rigid-ion Morse (force field) predicts that SrMgTi2O6 in Fm-3m has a shear modulus (VRH average) of 99.83 GPa, a polycrystalline Young's modulus (Hill) of 250.6 GPa, an elastic constant C11 of 271.8 GPa, an elastic constant C12 of 119.9 GPa, an elastic constant C44 of 119.9 GPa and a Hill-averaged Poisson ratio of 0.255.

SevenNet-0 (machine-learned potential) predicts that BaSrRu2O6 in Amm2, #38 has a shear modulus (VRH average) of 54.75 GPa and a polycrystalline Young's modulus (Hill) of 144.8 GPa.

MACE-MPA-0 (machine-learned potential) predicts that CoAgRu2 in P6/mmm, #191 has a shear modulus (VRH average) of 47.69 GPa, a polycrystalline Young's modulus (Hill) of 127.6 GPa, an elastic constant C11 of 222.7 GPa, an elastic constant C12 of 110.0 GPa, an elastic constant C13 of 78.41 GPa and an elastic constant C33 of 206.1 GPa.

Measurements on unstrained InSb (F-43m) find a shear modulus of 22.1 GPa (isotropic average of measured elastic constants). Measurements on unstrained InSb (zincblende, F-43m) find a Young's modulus of 61.9 GPa (isotropic polycrystal average). BLYP predicts that indium(III) antimonide (InSb) in P6_3mc, #186 (at the lattice parameters of GaSb) has a shear modulus (VRH average) of 15.81 GPa, a polycrystalline Young's modulus (Hill) of 44.04 GPa, an elastic constant C11 of 91.91 GPa, an elastic constant C12 of 65.60 GPa, an elastic constant C13 of 47.45 GPa and an elastic constant C33 of 110.6 GPa.

GGA-PBE gives Cd2SSe in P3m1, #156 a shear modulus (VRH average) of 15.75 GPa, a polycrystalline Young's modulus (Hill) of 42.57 GPa, an elastic constant C11 of 69.83 GPa, an elastic constant C12 of 39.21 GPa and an elastic constant C13 of 32.93 GPa.

PET-MAD-S 1.6 (machine-learned potential) gives Ga4Al2N3As3 in P3m1, #156 a shear modulus (VRH average) of 54.59 GPa, a polycrystalline Young's modulus (Hill) of 139.3 GPa, an elastic constant C11 of 169.0 GPa, an elastic constant C12 of 54.18 GPa, an elastic constant C13 of 73.36 GPa and an elastic constant C33 of 201.6 GPa.

GGA-PBEsol gives SrCrO4 in I41/amd a shear modulus (VRH average) of 21.15 GPa, a polycrystalline Young's modulus (Hill) of 57.35 GPa, an elastic constant C11 of 122.9 GPa, an elastic constant C12 of 16.99 GPa and an elastic constant C13 of 38.86 GPa.

MACE-MPA-0 (machine-learned potential) gives yttrium orthoniobate (YNbO4) in P2_1/c, #14 a shear modulus (VRH average) of 77.11 GPa, a polycrystalline Young's modulus (Hill) of 200.8 GPa, a Hill-averaged Poisson ratio of 0.302, a longitudinal sound velocity vl (polycrystalline) of 7.378 km/s, a polycrystalline shear wave velocity of 3.930 km/s and a ΘD (elastic) of 547.3 K.

In experiments on CdSe (P63mc), the shear modulus is 15.3 GPa and the Young's modulus is 42 GPa. PBE+D4 predicts that CdSe in Fm-3m (started as rocksalt) has a shear modulus (VRH average) of 32.22 GPa, a polycrystalline Young's modulus (Hill) of 83.28 GPa and an energy difference ΔE with respect to the wurtzite phase of 54.01 meV/atom.

PET-MAD-S 1.6 (machine-learned potential) predicts that Pb2SSe in R-3m, #166 (at the lattice parameters of Sn2SSe) has a shear modulus (VRH average) of 28.54 GPa, a polycrystalline Young's modulus (Hill) of 75.54 GPa, an elastic constant C11 of 109.2 GPa, an elastic constant C12 of 42.85 GPa, an elastic constant C13 of 62.29 GPa and an elastic constant C33 of 88.34 GPa.

SevenNet-0 (machine-learned potential) predicts that Fe2CoNi5 in Pmmm, #47 has a shear modulus (VRH average) of 52.12 GPa and a polycrystalline Young's modulus (Hill) of 141.7 GPa.

MACE-MPA-0 (machine-learned potential) predicts that ZrTaGe2Si2 in C2, #5 has a shear modulus (VRH average) of 106.7 GPa, a polycrystalline Young's modulus (Hill) of 264.8 GPa, a Hill-averaged Poisson ratio of 0.241, a longitudinal sound velocity vl (polycrystalline) of 6.217 km/s, a polycrystalline shear wave velocity of 3.630 km/s and a ΘD (elastic) of 473.8 K.

GGA-PBEsol gives BaSrMn2O6 in Fm-3m, #225 (remark: not the ground state) a shear modulus (VRH average) of 115.5 GPa, a polycrystalline Young's modulus (Hill) of 285.9 GPa, an elastic constant C11 of 316.6 GPa, an elastic constant C12 of 113.9 GPa, an elastic constant C44 of 126.0 GPa and a largest on-site spin moment of 2.374 μ_B.

PET-OMAD-S (machine-learned potential) gives Al5Ga3 in C2/m, #12 (remark: doubtful) a shear modulus (VRH average) of 19.26 GPa, a polycrystalline Young's modulus (Hill) of 52.95 GPa, a Hill-averaged Poisson ratio of 0.375, a longitudinal sound velocity vl (polycrystalline) of 4.712 km/s, a polycrystalline shear wave velocity of 2.109 km/s and a ΘD (elastic) of 278.2 K.

EAM (force field) predicts that Fe3PtPd4 in P4/mmm has a shear modulus (VRH average) of 61.22 GPa, a polycrystalline Young's modulus (Hill) of 165.5 GPa, an elastic constant C11 of 286.3 GPa, an elastic constant C12 of 106.3 GPa, an elastic constant C13 of 164.0 GPa and an elastic constant C33 of 234.3 GPa.

When Au (Fm-3m) is measured, the shear modulus is 27 GPa (fcc), the Young's modulus is 78.5 GPa (fcc), the C11 is 192.9 GPa (single crystal), the C12 is 157 GPa (fcc, single crystal, 298 K) and the C44 is 42 GPa (fcc). SevenNet-0 (machine-learned potential) predicts that Au in Fm-3m has a shear modulus (VRH average) of 7.97 GPa, a polycrystalline Young's modulus (Hill) of 23.44 GPa, an elastic constant C11 of 143.6 GPa, an elastic constant C12 of 130.3 GPa and an elastic constant C44 of 9.00 GPa.

As measured, Sb (R-3m) has a Young's modulus of 77.9 GPa (298 K). As measured, Sb (trigonal, R-3m) has a shear modulus of 20 GPa. MACE-MPA-0 (machine-learned potential) gives Sb in Im-3m a shear modulus (VRH average) of 11.74 GPa, a polycrystalline Young's modulus (Hill) of 33.21 GPa and a relative energy vs. the R-3m polymorph of 234.8 meV/atom.

GGA-PBE gives Li3NbS4 in P-43m, #215 a shear modulus (VRH average) of 7.26 GPa, a polycrystalline Young's modulus (Hill) of 18.26 GPa, an elastic constant C11 of 33.81 GPa, an elastic constant C12 of 1.97 GPa and an elastic constant C44 of 4.02 GPa.

PET-OMat-S (machine-learned potential) predicts that In6AlAs5Sb2 in Cm has a shear modulus (VRH average) of 24.29 GPa, a polycrystalline Young's modulus (Hill) of 61.97 GPa, a Hill-averaged Poisson ratio of 0.275, a Vickers hardness predicted by an empirical model of 3.669 GPa, a longitudinal sound velocity vl (polycrystalline) of 3.887 km/s and a polycrystalline shear wave velocity of 2.164 km/s.

MACE-MPA-0 (machine-learned potential) gives Ga6AlP4As3 in R3m, #160 a shear modulus (VRH average) of 40.58 GPa, a polycrystalline Young's modulus (Hill) of 103.7 GPa, an elastic constant C11 of 139.1 GPa, an elastic constant C12 of 51.70 GPa, an elastic constant C13 of 42.58 GPa and an elastic constant C33 of 146.3 GPa.

SevenNet-l3i5+D3(BJ) (machine-learned potential) predicts that In4Se3S in P3m1, #156 has a shear modulus (VRH average) of 12.20 GPa, a polycrystalline Young's modulus (Hill) of 32.27 GPa, an elastic constant C11 of 63.85 GPa, an elastic constant C12 of 32.52 GPa, an elastic constant C13 of 13.59 GPa and an elastic constant C33 of 40.89 GPa.

SevenNet-l3i5 (machine-learned potential) gives GeSi3O8 in Immm, #71 a shear modulus (VRH average) of 165.9 GPa and a polycrystalline Young's modulus (Hill) of 409.8 GPa.

MACE-MPA-0 (machine-learned potential) gives Pt2RhCu9 in P4/mmm, #123 a shear modulus (VRH average) of 56.07 GPa, a polycrystalline Young's modulus (Hill) of 149.5 GPa, an elastic constant C11 of 185.1 GPa, an elastic constant C12 of 130.3 GPa, an elastic constant C13 of 131.6 GPa and an elastic constant C33 of 187.9 GPa.

MACE-MPA-0 (machine-learned potential) gives pyrochlore lutetium dititanate a shear modulus (VRH average) of 100.0 GPa, a polycrystalline Young's modulus (Hill) of 256.7 GPa, an elastic constant C11 of 358.4 GPa, an elastic constant C12 of 116.8 GPa, an elastic constant C44 of 88.14 GPa and a Hill-averaged Poisson ratio of 0.283.

In the lab, MnFeCoNi (Fm-3m) shows a shear modulus of 77 GPa (polycrystal) and a Poisson's ratio of 0.22 (polycrystal). SevenNet-l3i5 (machine-learned potential) predicts that MnFeCoNi in Pmmm, #47 (remark: doubtful: it relaxed to a cell whose proportions differ from the given one's by over 8%) has a shear modulus (VRH average) of 65.21 GPa, a polycrystalline Young's modulus (Hill) of 175.2 GPa, a Hill-averaged Poisson ratio of 0.343, a longitudinal sound velocity vl (polycrystalline) of 5.701 km/s, a polycrystalline shear wave velocity of 2.787 km/s and a ΘD (elastic) of 415.4 K.

r²SCAN gives HgF2 in Fm-3m a shear modulus (VRH average) of 19.75 GPa, a polycrystalline Young's modulus (Hill) of 55.74 GPa, an elastic constant C11 of 156.4 GPa, an elastic constant C12 of 79.00 GPa and an elastic constant C44 of 12.14 GPa.

PET-OMat-S (machine-learned potential) gives SnAl3 in Cmmm, #65 a shear modulus (VRH average) of 22.80 GPa, a polycrystalline Young's modulus (Hill) of 60.60 GPa, a Hill-averaged Poisson ratio of 0.329, a longitudinal sound velocity vl (polycrystalline) of 4.623 km/s, a polycrystalline shear wave velocity of 2.335 km/s and a ΘD (elastic) of 288.0 K.

GGA-PBEsol gives zinc blende germanium carbide a shear modulus (VRH average) of 151.5 GPa, a polycrystalline Young's modulus (Hill) of 357.1 GPa, a relative energy vs. the P3m1 polymorph of -0.47 meV/atom, a Hill-averaged Poisson ratio of 0.178 and a Vickers hardness predicted by an empirical model of 22.87 GPa.

PET-MAD-S 1.6 (machine-learned potential) gives Y6ScInN8 in P2/m, #10 a shear modulus (VRH average) of 109.8 GPa and a polycrystalline Young's modulus (Hill) of 266.7 GPa.

PET-OMat-S (machine-learned potential) predicts that FeGeSi in Ima2 has a shear modulus (VRH average) of 79.85 GPa and a polycrystalline Young's modulus (Hill) of 201.7 GPa.

PET-OMat-S (machine-learned potential) gives V4In2BO in P-3m1 (remark: doubtful: it relaxed to a cell whose proportions differ from the given one's by over 8%) a shear modulus (VRH average) of 45.07 GPa, a polycrystalline Young's modulus (Hill) of 117.0 GPa, an elastic constant C11 of 148.4 GPa, an elastic constant C12 of 74.96 GPa, an elastic constant C13 of 57.93 GPa and an elastic constant C33 of 194.0 GPa.

SevenNet-0 (machine-learned potential) gives CdMnTe2 in P3m1 (remark: not the ground state) a shear modulus (VRH average) of 7.75 GPa, a polycrystalline Young's modulus (Hill) of 21.66 GPa, an elastic constant C11 of 44.88 GPa, an elastic constant C12 of 31.37 GPa, an elastic constant C13 of 27.37 GPa and an elastic constant C33 of 54.64 GPa.